Calculated properties

DFT-LDA run on Cs3Sb (space group No. 225), at a pressure of 2 GPa finished: theoretical minimum vertical band gap = 0.995 eV; vs measured: Cs3Sb (alloy, Fd-3m) at ambient pressure: band gap 1.6 eV (300 K)
PET-OMat-S (machine-learned potential) run on delta′-NbN finished: C44 = 178.0 GPa, Hill-averaged Poisson ratio = 0.270, speed of sound (longitudinal, polycrystalline) = 8.300 km/s, speed of sound (shear waves, polycrystal) = 4.660 km/s, Debye temperature from elastic constants = 695.7 K; vs measured: NbN (hexagonal epsilon-NbN, P63/mmc): Poisson's ratio 0.272 (ceramic, 300 K, ultrasonic interferometry), longitudinal speed of sound 8.77 km/s (ceramic, 300 K, ultrasonic interferometry), transverse speed of sound 4.91 km/s (ceramic, 300 K, ultrasonic interferometry), Debye temperature 738 K (ceramic, 300 K, from elastic constants, ultrasonic interferometry)
DFT-LDA run on rocksalt ZrN finished: volume per atom = 11.6 Å³ per atom; vs measured: volume 11.99 Å³/atom (diffraction)
WC run on MnFe2Ni9 (space group No. 123), +2.25% biaxial strain parallel to (001) finished: net spin moment = 1.22 μ_B/atom
PET-MAD-S 1.6 (machine-learned potential) run on Ta2NbWC4 (space group R3m) finished: Voigt–Reuss–Hill shear modulus = 143.8 GPa, Young's modulus E in the Hill approximation = 368.4 GPa, C11 = 459.6 GPa, C12 = 165.7 GPa, C13 = 214.0 GPa, C33 = 414.6 GPa
rSCAN run on NaNbO3 (space group R3c) (remark: doubtful: it includes the strain energy of another functional's geometry) finished: formation enthalpy = -2.65 eV per atom; vs measured: NaNbO3 (Pbcm): formation enthalpy -1315.9 kJ/mol, or -2.7277 eV/atom (298 K)
DFT (PBEsol) run on CuZr (space group No. 221) finished: density of states within about 0.2 eV of the Fermi energy = 1.346 states/eV per atom, mean Fermi speed = 3.077 10⁵ m/s, highest spin moment of any atom = 0.000 μ_B
DFT (PBEsol) run on PbHfO3 (space group No. 87) (remark: doubtful: it includes the strain energy of another functional's geometry) finished: ΔE relative to Pm-3m = 89.07 meV per atom